DFT results

At the PET-OMAD-S (machine-learned potential) level, TaSe4 (space group P4/mcc) shows a compression modulus of 43 GPa. According to DFT-r2SCAN, orthorhombic ordered ZnSe0.25Te0.75 (space group Amm2) (remark: without LO-TO splitting) has a maximum zone-center phonon frequency (no LO-TO splitting) of 193 cm^-1. According to DFT-PBEsol, PdSn2 (space group Fm-3m) (+3% uniaxial strain along [001], other dimensions held) has a N(E) within ~0.2 eV of EF of 0.400 states/eV per atom, an average vF of 9.433 10⁵ m/s, a strain energy of 6.745 meV per atom and a uniaxial tensile stress (negative in compression) of 3.187 GPa. According to DFT-r2SCAN, tetragonal ZnCaSr2Ba (space group P4/mmm) (remark: doubtful) has a direction-averaged ωp of 2.369 eV and a directionally averaged resistivity–mean free path product of 27.69 10⁻¹⁶ Ω m². At the r²SCAN+D3(BJ) level, orthorhombic GaInS3 (space group Cmc21) (-3% uniaxial strain parallel to [100]) shows a strain energy of 6.912 meV per atom and a uniaxial tensile stress (negative in compression) of -3.378 GPa. At the r²SCAN0 level, ilmenite-type MgGeO3 (-1% uniaxial strain parallel to [0001]) shows a computed direct band gap of 7.272 eV. In experiments on unstrained MgGeO3 (Pbca), the optical gap is 5.68 eV (polycrystal, 295 K, diffuse reflectance). At the DFT (LDA) level, triclinic SnKS3 (space group P-1) shows a formation energy from the elements of -0.78 eV atom⁻¹. According to WC, D022 VNi3 (space group I4/mmm) (+3.38% shear strain between [100] and [001]) has a N(E) within ~0.2 eV of EF of 0.671 states/eV per atom and an average vF of 2.708 10⁵ m/s. At the DFT-PBEsol level, monoclinic HfAl2O5 (space group C2/c) shows a transverse acoustic velocity vT in polycrystalline form of 4.211 km s⁻¹ and a Debye temperature (elastic) of 643.8 K. According to GFN1-xTB (tight binding), trigonal AlGa2In3N6 (space group P3m1) has a compression modulus of 87 GPa. According to r²SCAN0, tetragonal GaNa4Br5 (space group I4/m) has a computed band gap of 4.68 eV. According to DFT-PBEsol, monoclinic Pb2ZrSrO7 (space group C2) has a compression modulus of 106 GPa. At the SevenNet-0 (machine-learned potential) level, Hg4CdS3Se2 (space group I4mm) shows a volume per atom of 23.1 Å³ per atom. At the MVS level, orthorhombic Al2NP (space group Pmm2) shows a N(E) within ~0.4 eV of EF of 0.029 states/eV per atom. At the HISS level, cubic Co3ZrB (space group Pm-3m) (remark: without LO-TO splitting) shows a maximum zone-center phonon frequency (no LO-TO splitting) of 686 cm^-1. At the SevenNet-l3i5+D3(BJ) (machine-learned potential) level, hexagonal AgCN (space group P6mm) shows a volume per atom of 17.4 Å³ per atom. According to M06-2X, rhombohedral Cs2FCl (space group R-3m) has a computed band gap of 8.06 eV. At the DFT-r2SCAN level, B-type Sc2O3 shows a length of lattice vector a of 13.24 Å, a b of 3.192 Å, a c lattice constant of 7.995 Å, a theoretical density of 4.136 g/cc, an average nearest-neighbour interatomic distance of 2.072 Å and an angle between the a and c axes of the conventional cell of 100.6 °. As measured, it has a density of 4.163 g/cm³ (monoclinic). According to DFT-PBEsol, A-type Y2O3 (space group P-3m1) (+0.75% uniaxial strain parallel to [1-100]) has a strain energy of 0.162 meV per atom and a uniaxial tensile stress (negative in compression) of 0.585 GPa. At the DFT-PBEsol level, rhombohedral MgSrSe2 (space group R-3m) shows an εs of 14.2. At the DFT-r2SCAN level, ZnV2O4 (space group Fd-3m) (remark: not the ground state) shows a length of lattice vector a of 8.376 Å, a theoretical density of 5.228 g/cc and an average nearest-neighbour interatomic distance of 1.973 Å. As measured, ZnV2O4 (Fd-3m) has a = 8.414 Å (spinel) and a density of 5.16 g/cm³ (spinel, X-ray density). According to PET-OMat-S (machine-learned potential), trigonal Sn2AuPd2 (space group P-3m1) has a volume per atom of 20.4 Å³ per atom. At the SevenNet-l3i5 (machine-learned potential) level, tetragonal Al2PdIr2FeTi2 (space group P-4m2) shows a single-crystal elastic constant C11 of 286.3 GPa, a single-crystal elastic constant C12 of 112.2 GPa, a single-crystal elastic constant C13 of 187.3 GPa, a single-crystal elastic constant C33 of 220.3 GPa and a single-crystal elastic constant C44 of 82.90 GPa. According to DFT-HSE06, tetragonal Cu2BeCl4 (space group I-42m) (at 16 gigapascals) has a computed band gap of 4.60 eV. At the MS2 level, cubic ZnNaCs2F6 (space group Fm-3m) (at 4 gigapascals) shows a volume per atom of 15.5 Å³ per atom. According to r²SCAN+rVV10, trigonal ScHgRbF6 (space group P312) has a formation energy from the elements of -3.10 eV atom⁻¹. At the WC level, 2H-Si0.5Ge0.5 (at 4 gigapascals) shows a softest optical mode frequency at q = 0 (negative if unstable) of 57.85 cm^-1. According to DFT-r2SCAN, trigonal ordered In1.5Al1.5NAs2 (space group P3m1) has a volume per atom of 21.0 Å³ per atom. At the WC level, triclinic Ta2BiInO8 (space group P-1) shows a volume per atom of 12.7 Å³ per atom. According to revTPSS, PdIn2SnBi (space group P3m1) (on the lattice of CuIn2SnBi) has a N(E) within ~0.2 eV of EF of 0.444 states/eV per atom. According to DFT (LDA), tetragonal ordered Ba0.25Sr0.75S (space group P4/mmm) has a compression modulus of 56 GPa. According to DFT-HSE06, tetragonal AuRb3Cl2 (space group I4/mmm) has a computed band gap of 3.45 eV.